Calculated properties

PET-OMat-S (machine-learned potential) run on HfZr6N7 [R-3m], at 6 GPa finished: atomic volume = 11.8 Å3/atom
PBEsol run on NpCl4 [No. 141] finished: atomic volume = 25.1 Å3/atom [experimental value: volume 25.38 Å³/atom (diffraction)]
PBEsol run on TaVO5 [No. 26] finished: atomic volume = 15.5 Å3/atom [experimental value: TaVO5 (Pnma): volume 16.19 Å³/atom (diffraction)]
PET-OMat-S (machine-learned potential) run on CrPt [P4/mmm] finished: atomic volume = 13.5 Å3/atom
PET-OMat-S (machine-learned potential) run on Y2OsPt3Si4 [P-4m2] finished: atomic volume = 17.1 Å3/atom
rev-vdW-DF2 run on ZrTi2Se6 [No. 12] finished: atomic volume = 23.6 Å3/atom
PBEsol run on Zn2GeSnAs4 [No. 121] finished: atomic volume = 23.7 Å3/atom
r2SCAN run on InN [No. 136] finished: atomic volume = 16.4 Å3/atom [experimental value: InN (P63mc): volume 15.39 Å³/atom (diffraction)]
PET-OMat-S (machine-learned potential) run on KRbCd2Rh2Cl12 [No. 5] finished: atomic volume = 29.9 Å3/atom
PBEsol run on SrCoCuGe2 [No. 119] finished: atomic volume = 17.6 Å3/atom
MACE-MPA-0 (machine-learned potential) run on Y2Zn17 [No. 166], +1.2% (0001) biaxial strain finished: atomic volume = 16.3 Å3/atom [experimental value: unstrained Y2Zn17 (R-3m): volume 16.07 Å³/atom (diffraction)]
EAM (force field) run on Co6Pt2FeNi [No. 38] finished: atomic volume = 11.7 Å3/atom
r2SCAN+D3(BJ) run on C18H12P4 [No. 2], pressurized to 1 GPa finished: atomic volume = 11.5 Å3/atom
r2SCAN run on Na2CuF4 [No. 14], -1.2% (010) biaxial strain finished: atomic volume = 11.8 Å3/atom [experimental value: unstrained Na2CuF4 (P21/c): volume 12.26 Å³/atom (diffraction)]
MACE-MPA-0 (machine-learned potential) run on Ru7Ir [No. 187] finished: atomic volume = 13.9 Å3/atom
PET-MAD-S 1.6 (machine-learned potential) run on AgInSn [No. 12] finished: atomic volume = 24.7 Å3/atom